Computed values

Task: estimate the PBE+D3(BJ) result for Ta3Nb3Br16 in Cm (+0.5% biaxial strain in the (001) plane).
Answer: volume 25 A^3/atom

Task: estimate the r²SCAN result for Nb2MoCN2 in P3m1, #156.
Answer: average DOS within approximately ±0.2 eV of the Fermi level 0.191 states/eV per atom

Task: estimate the GGA-PBEsol result for ordered BaZr$_{0.5}$Ti$_{0.5}$O$_3$ in P4/mmm (+1.5% biaxial strain in the (001) plane).
Answer: lattice strain perpendicular to the (001) planes -0.832 %

Task: estimate the HSE06@PBE result for rock-salt silver chloride (-3% biaxial strain in the (111) plane, other dimensions held).
Answer: computed bandgap 2.3 eV
In experiments on unstrained AgCl (Fm-3m), the band gap is 3.2 eV (indirect).

Q: What does MACE-MPA-0+D3(BJ) (machine-learned potential) give for ordered Sc$_{0.875}$Al$_{0.125}$N in Fmm2?
A: The VRH shear modulus G is 76.64 GPa, the aggregate Young's modulus Y (VRH) is 200.1 GPa, the Poisson's ratio (Hill) is 0.305, the polycrystalline longitudinal sound velocity is 8.583 km/s, the polycrystalline shear wave velocity is 4.545 km/s and the θ$_D$^el is 648.4 K.

Task: estimate the MACE-MPA-0 (machine-learned potential) result for TiCo$_6$Ge$_6$ in P6/mmm.
Answer: formation enthalpy -0.3 eV/atom

Q: What does SevenNet-l3i5 (machine-learned potential) give for Nb5MoC3N3 in P3m1?
A: The volume is 11 A^3/atom.

Task: estimate the GGA-PBEsol result for lanthanum ferrite in Pm$\bar{3}$m.
Answer: volume 11 A^3/atom
Experiment gives LaFeO3 (Pnma) a volume of 12.10 Å³/atom (50 K, diffraction).